{"compound": "orthorhombic PtSi", "space_group": "Pnma", "system": "(100) surface, 5.6 Å film", "method": "PET-OMAD-S (machine-learned potential)", "surface energy per unit area [J/m2]": 1.63}
{"compound": "LuSH", "space_group": "No. 129", "system": "neutral S vacancy (V_S), 24-atom host supercell, chemical potentials taken from the elemental phases", "method": "WC", "remark": "doubtful: it includes the strain energy of another functional's geometry", "E_form [eV]": 4.09}
{"compound": "Pt5NiSi3", "space_group": "No. 38", "system": "(010)-oriented surface, 11.3-Å-thick slab", "method": "DFT (PBE)", "workfunction [eV]": 5.20}
{"compound": "GaAlP2", "space_group": "No. 156", "system": "Al-site Hg (Hg_Al), 1 out of 9", "method": "optB88-vdW", "remark": "doubtful: it includes the strain energy of another functional's geometry", "ΔE_sub [eV]": 3.03}
{"compound": "β-Si3N4", "space_group": "P63/m", "system": "(0001) surface, 5.8 Å film", "method": "PET-MAD-S 1.6 (machine-learned potential)", "surface energy per unit area [J/m2]": 2.89, "experimental value": "Si3N4 (phase not stated): mean surface energy = 1.8 J/m² (clean powder surface)"}
{"compound": "CoNi2Si6", "space_group": "No. 71", "method": "DFT-LDA", "remark": "doubtful: it includes the strain energy of another functional's geometry", "ΔHf [eV atom⁻¹]": -0.46}
{"compound": "dhcp Al", "space_group": "P63/mmc", "system": "neutral Al vacancy (site 1 of 2), 36-atom cell", "method": "DFT-LDA", "N(E) within ~0.4 eV of EF [states/eV per atom]": 0.412}
{"compound": "NbWMo2S8", "space_group": "No. 1", "method": "PBE+D3(BJ)", "lattice parameter a [Å]": 3.193, "cell parameter along the b axis [Å]": 5.533, "unit cell dimension c [Å]": 12.36}
{"compound": "GeSi2N4", "space_group": "No. 6", "system": "N-site C (C_N) (site 6 of 8), 1 out of 16", "method": "DFT (PBE)", "total magnetization of the cell [μB]": 1, "highest spin magnetic moment among all atomic sites [μB]": 0.702}
{"compound": "AlN", "space_group": "No. 187", "system": "ultrathin sheet, N = 3 layers", "method": "SCAN", "E_vac − E_VBM [eV]": 5.27, "experimental value": "AlN (P63mc): ionisation energy = 9.5 eV (air-exposed epitaxial film, unchanged after sputter and anneal, synchrotron ARUPS)"}
{"compound": "BaYbPBr", "space_group": "No. 160", "method": "HSEsol", "remark": "4f levels left out", "calculated lowest direct bandgap [eV]": 2.096}
{"compound": "CuIn2O4", "space_group": "No. 227", "system": "neutral O self-interstitial (O_i), 28-atom host supercell, chemical potentials taken from the elemental phases", "method": "DFT (PBE)", "E_form [eV]": 1.42}
{"compound": "PdPtSi2", "space_group": "Pmc21", "method": "DFT-LDA", "ΔHf [eV atom⁻¹]": -0.68}
{"compound": "TaNbP2", "space_group": "No. 44", "method": "DFT (PBE)", "mean atomic volume [Å^3/atom]": 15.9}
{"compound": "LaCuOTe", "space_group": "No. 129", "system": "Te-site As (As_Te), 1 out of 8", "method": "r2SCAN meta-GGA", "calculated max. energy gap near EF [eV]": 1.407, "calculated energy gap between occupied and unoccupied states [eV]": 0.000, "experimental value": "undoped LaCuOTe (P4/nmm): band gap = 2.4 eV (powder, optical measurement)"}
{"compound": "Mo2WO9", "space_group": "No. 65", "method": "DFT (PBE)", "mean atomic volume [Å^3/atom]": 15.2}
{"compound": "HfMoSe3Te", "space_group": "P3m1", "system": "neutral Se-on-Hf antisite, 24-atom cell, from the pure elements", "method": "SCAN", "remark": "doubtful: it includes the strain energy of another functional's geometry", "E_form [eV]": 3.03}
{"compound": "Mg2CdZnO4", "space_group": "No. 123", "system": "neutral O vacancy (V_O) (next to 2 Cd and 4 Mg), 32-atom host supercell, chemical potentials taken from the elemental phases", "method": "DFT (PBE)", "E_form [eV]": 3.75}
{"compound": "beta-TeO2", "space_group": "Pbca", "system": "sheet, 1 layer", "method": "PBEsol+D3(BJ)", "electron effective mass [mₑ]": 0.46}
{"compound": "Mg3Ru2", "space_group": "P4132", "system": "(001) surface, 6.9 Å film", "method": "DFT (PBE)", "workfunction [eV]": 3.35}
{"compound": "Mg2Ag5", "space_group": "C2/m", "method": "EAM (force field)", "K0 [GPa]": 81}
{"compound": "MgB2TiO6", "space_group": "No. 148", "system": "Ti-site Sc (Sc_Ti), 1 out of 4", "method": "DFT (PBEsol)", "ΔE_sub [eV]": 1.29}
{"compound": "MgCd2Zn3O6", "space_group": "No. 156", "system": "neutral Cd vacancy (V_Cd) (site 2 of 2), 36-atom host supercell", "method": "SCAN", "remark": "doubtful: the moment doesn't fit the electron count, so bands are partly filled on this k-mesh", "calculated max. energy gap near EF [eV]": 0.471, "calculated energy gap between occupied and unoccupied states [eV]": 0.000}
{"compound": "LiMg3Ag4", "space_group": "Im-3m", "system": "Mn substituting for Li, 1 in 4", "method": "DFT (PBE)", "lattice parameter a [Å]": 6.608, "mean dopant-site bond length (CN = 8) [Å]": 2.855, "volume change per atom [%]": -0.068}
{"compound": "Bi", "system": "slab cut parallel to the (11-20) plane, thickness ~14 Å, Sn replacing the outermost Bi atoms", "method": "HSEsol", "remark": "doubtful: this k-mesh is coarse for a metal", "workfunction [eV]": 4.16}
{"compound": "Al4N3P", "space_group": "No. 156", "system": "neutral Al vacancy (V_Al) (site 4 of 4), 32-atom host supercell", "method": "DFT (PBEsol)", "mean radial displacement of the defect's first coordination shell (positive outward) [Å]": 0.185, "largest displacement magnitude among host-lattice atoms [Å]": 0.550}
{"compound": "CdMnCl4", "system": "ultrathin sheet", "method": "DFT (PBEsol)", "E_vac − E_VBM [eV]": 6.27}
{"compound": "HfSiC2", "system": "slab cut parallel to the (11-20) plane, about 10 Å thick, orientation given in the ordered crystal's axes, with titanium in place of the outermost hafnium", "method": "vdW-DF-cx", "E_vac − E_VBM [eV]": 3.85}
{"compound": "In2PSb", "space_group": "No. 115", "system": "neutral In-on-P antisite (In_P), 32-atom host supercell, chemical potentials taken from the elemental phases", "method": "r2SCAN meta-GGA", "remark": "doubtful: it includes the strain energy of another functional's geometry", "E_form [eV]": 2.20}
{"compound": "Cu2ZrP2", "space_group": "No. 164", "system": "(0001)-oriented surface, 18.3-Å-thick slab", "method": "DFT (PBEsol)", "workfunction [eV]": 4.63}
{"compound": "WP", "space_group": "No. 109", "system": "(110)-oriented surface, 6.8-Å-thick slab", "method": "DFT (PBEsol)", "average nearest-neighbour interatomic distance [Å]": 2.354, "slab thickness between the outermost nuclei [Å]": 5.785, "minimum atomic pair distance r_min [Å]": 2.279}
{"compound": "TiW", "space_group": "No. 65", "system": "(100)-oriented surface, 6.3-Å-thick slab", "method": "DFT (PBE)", "remark": "doubtful: it includes the strain energy of another functional's geometry", "surface energy per unit area [J/m2]": 2.75}